When HfPdNi (#107) is calculated with PET-OMat-S (machine-learned potential) (remark: without LO-TO splitting), the highest-frequency Γ mode without LO–TO splitting is 188 1/cm.
We ran MACE-MPA-0 (machine-learned potential) on Ti<sub>4</sub>SiO (#10) (remark: without LO-TO splitting) and found that its highest-frequency Γ mode without LO–TO splitting is 488 1/cm.
We ran r²SCAN on NbAs (#109) (under +3.6% shear between [100] and [001]) (remark: without LO-TO splitting) and found that its highest-frequency Γ mode without LO–TO splitting is 271 1/cm. Measurements on unstrained NbAs (non-centrosymmetric body-centred tetragonal (NbAs type), I41md) find a highest zone-centre phonon of 268.2 cm⁻¹ (single crystal, 300 K, polarized micro-Raman).
When Li<sub>3</sub>Cl<sub>2</sub>At (#44) ((001) biaxial strain, ε = -1.2%) is calculated with GGA-PBEsol (remark: without LO-TO splitting), the highest-frequency Γ mode without LO–TO splitting is 385 1/cm.
We ran PET-OMAD-S (machine-learned potential) on Mg<sub>2</sub>Hg<sub>5</sub>S<sub>7</sub> (#160) (remark: without LO-TO splitting) and found that its highest-frequency Γ mode without LO–TO splitting is 356 1/cm.
When Li2RbSbBr6 (R-3, no. 148) (-0.8% biaxial strain in the (0001) plane) is calculated with HSE (remark: without LO-TO splitting), the highest-frequency Γ mode without LO–TO splitting is 262 1/cm.
We ran HISS on TaNi (#123) (remark: without LO-TO splitting) and found that its highest-frequency Γ mode without LO–TO splitting is 224 1/cm.
We ran GGA-PBEsol on Ta<sub>4</sub>N<sub>3</sub> (#139) (uniaxial strain ∥ [001]: +1.6%) (remark: without LO-TO splitting) and found that its highest-frequency Γ mode without LO–TO splitting is 598 1/cm.